Computed values

* tetragonal Pb$_{2}$HfZrO$_{6}$ (space group P4/mmm), same cell size and shape as Pb$_{2}$HfTiO$_{6}$: PBE hole mass (harmonic mean over directions) 0.439 m_e
* MgI2, sheet: HSE06 theoretical smallest direct gap 5.128 eV
* rock salt LaSb, under biaxial strain of +0.5% in the (001) plane: revPBE+D3(BJ)-ATM lowest optical phonon at the zone centre (negative if imaginary) 124.7 cm⁻¹
* monoclinic Ga$_{2}$AlBAs$_{4}$ (space group Pm): HSE06@PBE theoretical smallest direct gap 1.302 eV
* CoPd$_{5}$Br$_{2}$, 2D sheet: PBE work function 4.96 eV
* dolomite CaMgC$_{2}$O$_{6}$ (space group R$\bar{3}$): PBEsol theoretical smallest direct gap 5.482 eV
* orthorhombic ordered Ge$_{0.5}$Si$_{0.5}$O$_{2}$ (space group Cmmm), under uniaxial strain of -1.2% in the [001] direction: GW (G0W0 from PBE) theoretical band gap 5.71 eV
* hexagonal ScBN$_{2}$ (space group P$\bar{6}$m2): PBEsol density 3.393 g/cm³, mean distance to the nearest neighbour 1.911 Å, lattice constant a 3.310 Å, lattice constant c 4.322 Å, mean distance from the B site to its 5 nearest neighbours 2.011 Å
* trigonal ordered Sn$_{0.5}$Ge$_{0.25}$Si$_{0.25}$ (space group P3m1): PBE (remark: doubtful) shear modulus (Hill average) 32.11 GPa, Young's modulus (Hill average) 79.23 GPa, elastic constant C11 97.15 GPa, elastic constant C12 29.68 GPa, elastic constant C13 19.97 GPa, elastic constant C33 112.8 GPa
* Ag: r2SCAN volume 17.3 Å³/atom; vs experimental value: volume = 16.87 Å³/atom (diffraction)
* Mg2BiVN4 (space group I-4m2), on the lattice of Mg2BiNbN4: PBEsol mean distance to the nearest neighbour 2.164 Å, mean distance from the V site to its 6 nearest neighbours 2.168 Å
* tetragonal Nb$_{2}$PtCu (space group P4/mmm), same cell size and shape as Zr$_{2}$PtCu: PBE mean distance to the nearest neighbour 2.848 Å, mean distance from the Nb site to its 14 nearest neighbours 3.061 Å
* tetragonal Sr$_{3}$SnTi$_{2}$O$_{9}$ (space group P4/mmm): MACE-MPA-0 (machine-learned potential) (remark: without LO-TO splitting) top optical phonon 751 cm-1
* PtNiSi2 (space group Pmn21), +4.5% biaxial strain in the (010) plane, other dimensions held: PBEsol density of states within about 0.2 eV of the Fermi level 0.368 states/eV per atom, energy relative to the unstrained cell 59.58 meV/atom, mean in-plane stress, positive in tension 14.10 GPa
* tetragonal ordered Cd$_{0.2}$Zn$_{0.8}$Se (space group I$\bar{4}$m2): PET-MAD-S 1.6 (machine-learned potential) energy of formation -0.84 eV/atom
* trigonal Cu$_{6}$SeS$_{5}$ (space group P3m1): PET-MAD-S 1.6 (machine-learned potential) (remark: without LO-TO splitting) top optical phonon 435 cm-1